Computed values

tetragonal zinc(II) bromide (ZnBr2) in I41/acd by revPBE+D3 → calculated E_g^dir 3.19 eV
tetragonal Pb2Pd in I4/mcm by r2SCAN+D4 → v_L 2.92 km/s, transverse elastic wave velocity 1.29 km/s, Debye temperature 151 K; vs experiment: Debye temperature = 152 K (calorimetric, low-temperature specific heat)
Y3Ga5O12 in Ia-3d by MS2 → formation enthalpy -2.63 eV/atom
monoclinic Na6OS8Si3 in P21/c by r2SCAN+D4 → formation enthalpy -1.38 eV/atom
spinel zinc chromite by r²SCAN (remark: the highest of several; with HSE06's ε∞) → long-wavelength LO phonon frequency ω_LO 716 cm-1
hexagonal BBi3O9Te in P63 by MS2 → cell length a 8.800 Å, cell length c 5.828 Å; vs experiment: a = 8.751, c = 5.898 Å (293 K, diffraction)
C14 Laves phase Cr2Ti by vdW-DF-cx → formation enthalpy -0.09 eV/atom
B2 MgY by r2SCAN+rVV10 → volume per atom 27.5 Å³ per atom; vs experiment: volume = 27.65 Å³/atom (diffraction)
marcasite-type FeSe2 in Pnnm by OFR2 → net magnetic moment μ 0.00 μ_B/atom
monoclinic I5LaO16V in P21/c by LDA → net magnetic moment μ 0.04 μ_B/atom
orthorhombic gadolinium orthoaluminate by r2SCANh → Gd spin moment 6.88 μ_B; vs experiment: ordered moment = 6.1 μB (for Gd, below 0.83 of the Néel temperature, neutron diffraction)
rhombohedral PtTe in R-3m by r2SCANh → cell length a 3.970 Å, cell length c 20.469 Å; vs experiment: a = 3.963, c = 19.98 Å (diffraction)